With PET-OMAD-S (machine-learned potential), we obtain for Ti2FePdSb2 [I-42d] a volume of 17.8 Å³ per atom.
With GGA-PBEsol, we obtain for MgCdBe2Te4 [P3m1] a volume of 27.6 Å³ per atom.
In experiments on Ba2MnTeO6 (Fm-3m), the volume is 13.84 Å³/atom (100 K, diffraction). Calculations on Ba2MnTeO6 [Fm-3m] with PET-OMat-S (machine-learned potential) yield a volume of 14.5 Å³ per atom.
In experiments on unstrained Ta3N5 (Cmcm), the volume is 12.82 Å³/atom (diffraction). Calculations on orthorhombic tantalum(V) nitride (biaxial ε_∥ = -0.5%, (100) plane) with GGA-PBEsol yield a volume of 12.6 Å³ per atom.
Calculations on NaCu2VS4 [P-42m] (+1.2% uniaxial strain along [110]) with SevenNet-l3i5 (machine-learned potential) yield a volume of 24.7 Å³ per atom.
Calculations on Sr2InAg4Ga3 [P-4m2] with r²SCAN yield a volume of 22.7 Å³ per atom.
With GGA-PBEsol, we obtain for In7P5As2 [I-4m2] (+3% biaxial strain in the (100) plane) a volume of 27.3 Å³ per atom.
Calculations on Co4Hf2Si3Ge [Amm2] with PET-OMat-S (machine-learned potential) yield a volume of 13.6 Å³ per atom.
With GGA-PBEsol, we obtain for Mg2PbO4 [C2/m] a volume of 12.1 Å³ per atom.
With SevenNet-0 (machine-learned potential), we obtain for gallium tantalate [Cmmm] a volume of 11.2 Å³ per atom.
With r2SCAN+rVV10, we obtain for Nb6NiPt [Pm-3] a volume of 16.7 Å³ per atom.
Calculations on AsTaO4 [Cmc21] with SevenNet-l3i5 (machine-learned potential) yield a volume of 13.7 Å³ per atom.